Computed values

We ran DFT-PBEsol on CdZn6Se7 [R3m, No. 160] and found that its calculated electronic band gap is 0.84 eV.

When Y3Ge2 [R-3m, No. 166] is calculated with DFT (LDA), the calculated electronic band gap is 0.00 eV.

When Sr3BSbO3 [P63/mmc, No. 194] is calculated with r2SCAN0+SOC, the calculated electronic band gap is 3.61 eV.

We ran hybrid DFT (HSE06) on YZrZn2 [Amm2, No. 38] and found that its calculated electronic band gap is 0.00 eV.

When In2Pb [C2/m, No. 12] is calculated with DFT (r2SCAN), the calculated electronic band gap is 0.00 eV.

We ran MS-PBEl on magnesium metavanadate (MgV2O6) [C2/m, No. 12] (+0.8% biaxial strain in the (001) plane) (remark: doubtful: this method may have relaxed the cell to another structure than the given one) and found that its calculated electronic band gap is 2.89 eV.

When Ag2Al2SSe3 [C2, No. 5] (+3.6% uniaxial strain along [100], other dimensions held) is calculated with HSE12, the calculated electronic band gap is 2.68 eV.

When AgSc2AsSe2 [I-4m2, No. 119] (on the lattice of AgGa2AsSe2) is calculated with hybrid DFT (HSE06), the calculated electronic band gap is 1.43 eV.

We ran HSE06@PBE on Na3As-type sodium phosphide and found that its calculated electronic band gap is 1.11 eV.

When zincblende magnesium telluride (on the lattice of MnTe) is calculated with DFT-PBEsol, the calculated electronic band gap is 2.56 eV. When unstrained MgTe (F-43m) is measured, the band gap is 3.5 eV (quoted in the Experimental column of Table 1).

We ran DFT-PBEsol on MnP-type palladium monosilicide [Pnma, No. 62] (-3% biaxial strain in the (001) plane) and found that its calculated electronic band gap is 0.00 eV. Experiment gives unstrained PdSi (B31, Pnma) a band gap of 0 eV (a metal, no gap).

When 4H-zinc sulfide [P63mc, No. 186] (+0.5% uniaxial strain along [0001]) is calculated with DD-r2SCANH (remark: doubtful: the result may owe much to the strain of another method's geometry), the calculated electronic band gap is 3.73 eV. When unstrained ZnS (4H, P63mc) is measured, the band gap is 3.85 eV.

We ran GW (G₀W₀@HSE06) on ferroelectric lithium niobate (+0.5% biaxial strain in the (11-20) plane) and found that its calculated electronic band gap is 5.67 eV. In the lab, unstrained LiNbO3 (R3c) shows a band gap of 4.0 eV (approximate value).

When GeClBr [Pmn21] is calculated with HISS+SOC, the calculated electronic band gap is 3.08 eV.

We ran r2SCAN+rVV10 on Pt2Mo-type MoNi2 and found that its calculated electronic band gap is 0.00 eV.

When C15 TiCr2 (-1.5% biaxial strain in the (001) plane) is calculated with OFR2, the calculated electronic band gap is 0.00 eV.

We ran hybrid DFT (HSE06) on GaAl7N8 [P3m1, No. 156] and found that its calculated electronic band gap is 4.88 eV.

We ran SCAN0 on wurtzite gallium phosphide [P63mc, No. 186] and found that its calculated electronic band gap is 3.02 eV. As measured, GaP (P63mc) has a band gap of 2.19 eV (nanostructure, film, 10 K, photoluminescence excitation).

When BaSrB2O5 [P1, No. 1] is calculated with RS-DDH, the calculated electronic band gap is 7.53 eV.

We ran DD-r2SCANH on MgZnGeS4 [I-4, No. 82] (-2.4% uniaxial strain along [110]) and found that its calculated electronic band gap is 4.10 eV.

When BaHfP2O8 [C2/m, No. 12] (-1.5% uniaxial strain along [001]) is calculated with DD-PBE0+SOC, the calculated electronic band gap is 8.63 eV.

We ran r2SCAN0 on GaAl3PAs3 [Cm, No. 8] (-1% biaxial strain in the (010) plane) and found that its calculated electronic band gap is 2.86 eV.

We ran DD-PBE0 on MoSSe [Cm, No. 8] and found that its calculated electronic band gap is 1.23 eV. In the lab, MoSSe (P3m1) shows a band gap of 1.96 eV (film, 1 layer, 13 K, scanning tunnelling spectroscopy).

When Mg3BeSe4 [P-43m, No. 215] is calculated with GW (G₀W₀@r2SCAN), the calculated electronic band gap is 4.45 eV.